At the PBE level, tetragonal Zr2HfCN2 (I4/mmm, #139) (remark: doubtful: it includes the strain energy of another functional's geometry) shows an E_form of -1.62 eV atom⁻¹.
According to AM05, rocksalt yttrium monoselenide (remark: without LO-TO splitting) has a top zone-centre optical mode of 212 cm⁻¹.
According to HSE06@PBE, stishovite (silica) (under uniaxial strain of -3.6% in the [110] direction, other dimensions fixed) has a calculated smallest direct gap of 7.973 eV. When unstrained SiO2 (P42/mnm) is measured, the optical gap is 8.75 eV (single crystal, 290 K, optical absorption threshold).
According to RPBE, tetragonal titanium hydride (shear strain of +3.38% between the [001] and [110] directions) has a density of states N(E) averaged over approximately E_F ± 0.2 eV of 0.414 states/eV per atom, a ⟨v_F⟩ of 2.279 10⁵ m/s, a direction-averaged Drude plasma frequency of 2.984 eV, a product of resistivity and electron mean free path, averaged over directions of 15.83 10⁻¹⁶ Ω m², a strain energy per atom of 0.259 meV atom⁻¹ and a τ of 0.520 GPa.
According to PET-MAD-S 1.6 (machine-learned potential), trigonal ScYGaN3 (P3m1, #156) has a single-crystal elastic constant C44 of 85.52 GPa, a Poisson's ratio (Hill) of 0.305, a longitudinal wave velocity of the polycrystalline aggregate of 7.178 km s⁻¹, a transverse elastic wave velocity in the polycrystal of 3.801 km s⁻¹ and a Debye temperature from elastic constants of 556.9 K.
At the PBE level, zinc-blende CdTe (F-43m) (+1% biaxial strain in the (001) plane) shows a hole effective mass (harmonic mean over directions) of 0.133 m_e, a strain energy per atom of 0.755 meV atom⁻¹ and an average in-plane normal stress (+ tensile, − compressive) of 0.378 GPa. In experiments on unstrained CdTe (F-43m), the hole mass is 0.72 m_e.
At the PBEsol level, rocksalt tin arsenide (Fm-3m, #225) (remark: without LO-TO splitting) shows a top zone-centre optical mode of 98 cm⁻¹.
According to WC, marcasite-type osmium diphosphide (Pnnm, #58) (remark: doubtful) has a hole effective mass (harmonic mean over directions) of 0.775 m_e.
According to r²SCAN, trigonal AlTiCN (P3m1, #156) has a volume of 11.0 Å³/atom.
At the GFN1-xTB (tight binding) level, Si2GeSn (P-4m2) (-1% biaxial strain in the (001) plane) shows a strain energy per atom of 1.415 meV atom⁻¹ and an average in-plane normal stress (+ tensile, − compressive) of -0.861 GPa.
At the r²SCAN level, gallium-I ([100] axis strained uniaxially by -0.5%) shows a density of states N(E) averaged over approximately E_F ± 0.2 eV of 0.146 states/eV per atom, a direction-averaged Drude plasma frequency of 5.394 eV, a product of resistivity and electron mean free path, averaged over directions of 21.07 10⁻¹⁶ Ω m², a strain energy per atom of 0.052 meV atom⁻¹ and a uniaxial tensile stress (negative in compression) of -0.430 GPa.
At the PBE level, α-magnesium antimonide (biaxially strained by +3% in the (0001) plane, cell otherwise fixed) shows a calculated electronic band gap of 0.00 eV. As measured, unstrained Mg3Sb2 (hexagonal, P-3m1) has a band gap of 0.82 eV.
According to PBEsol, CsCl-type YZn has a G_H of 35.08 GPa, an E_VRH of 89.55 GPa, a single-crystal elastic constant C11 of 96.75 GPa, a single-crystal elastic constant C12 of 51.67 GPa, a single-crystal elastic constant C44 of 47.20 GPa and a Poisson's ratio (Hill) of 0.276. When it is measured, the C11 is 94 GPa, the C12 is 46.5 GPa (single crystal, single-crystal measurement) and the C44 is 47.3 GPa (single crystal, single-crystal measurement).
At the MACE-MPA-0 (machine-learned potential) level, cubic Li3Si (Pm-3m, #221) shows a volume of 15.1 Å³/atom.
At the r²SCAN level, VNbC (P3m1) shows a compression modulus of 231 GPa.
At the LDA level, rhombohedral NaNCO (R3m, #160) shows a volume of 12.9 Å³/atom. Experiment gives it a volume of 13.93 Å³/atom (diffraction).
According to PBEsol, fluorite-type lutetium dihydride (Fm-3m, #225) (P = 2 GPa) has a volume of 10.0 Å³/atom. Experiment gives LuH2 (Fm-3m) at ambient pressure a volume of 10.62 Å³/atom (diffraction).
According to revPBE+D3(BJ), cubic Laves phase NaAu2 has a lowest zone-centre optic mode frequency (negative when imaginary) of 50.66 cm⁻¹.
According to PBEsol, ZnSiN2 (P3m1) (+2% biaxial strain in the (0001) plane, other dimensions held) has a mean nearest-neighbour distance of 1.796 Å, a shortest bond length from Zn to its first coordination sphere of 1.955 Å and a distance from zinc to the furthest atom in its first coordination sphere of 2.111 Å.
According to LDA, calcite calcium carbonate has a CBM effective mass of 1.78 m_e.
According to PBEsol, ZrSiC2 (R3m) (+1.5% uniaxial strain along [0001]) has a calculated smallest direct gap of 0.928 eV.
At the PBE level, fergusonite lanthanum niobate shows a calculated electronic band gap of 3.55 eV. Experimentally, it has a band gap of 4.35 eV (monoclinic fergusonite, powder, UV-vis diffuse reflectance).
According to PBEsol, zincblende beryllium sulfide (F-43m, #216) has a mass density of 2.405 g cm⁻³, a mean nearest-neighbour distance of 2.096 Å, an a of 4.841 Å and an average nearest-neighbor distance around S (CN = 4) of 2.096 Å. Experiment gives it a density of 2.36 g/cm³ (ZnS type) and a = 4.86 Å (sphalerite, powder).
According to PBEsol, defect chalcopyrite CdGa2Se4 (I-4) has a compression modulus of 36 GPa. When it is measured, the bulk modulus is 42 GPa (defect chalcopyrite, high-pressure X-ray diffraction).